[LDA] NbS4V in Cmmm, at 4 GPa: volume = 17.4 Å³/atom
[PBEsol] ordered GaSb0.75As0.25 in P-43m: volume = 27.1 Å³/atom
[PW91] fluorite O2Ti in Fm-3m: volume = 9.4 Å³/atom [lab value: O2Ti (P42/mnm): volume 10.41 Å³/atom (diffraction)]
[PET-OMat-S (machine-learned potential)] rock-salt BaTe: volume = 44.6 Å³/atom [lab value: volume 42.62 Å³/atom (diffraction)]
[MACE-MPA-0 (machine-learned potential)] CdLi4MgO4 in C2/m: volume = 11.4 Å³/atom
[r2SCAN] ordered Hf0.75Zr0.25O2 in P1, -0.75% biaxial strain in the (001) plane: volume = 11.0 Å³/atom
[r2SCAN+rVV10] S5V2 in P2/m, at 3 GPa: volume = 20.2 Å³/atom
[MACE-MPA-0 (machine-learned potential)] ordered TaSi0.5Ge0.5 in Pmmm, at 3 GPa: volume = 16.1 Å³/atom
[SevenNet-0 (machine-learned potential)] O6SnSrTi2 in Fm-3m: volume = 12.3 Å³/atom
[LAK] BIn3N4 in P3m1: volume = 13.8 Å³/atom
[WC] rutile HfO2 in P42/mnm: volume = 12.5 Å³/atom [lab value: HfO2 (P21/c): volume 11.53 Å³/atom (diffraction)]
[PBEsol] SnSiGe2 in R3m, -1.2% uniaxial strain along [0001]: volume = 24.6 Å³/atom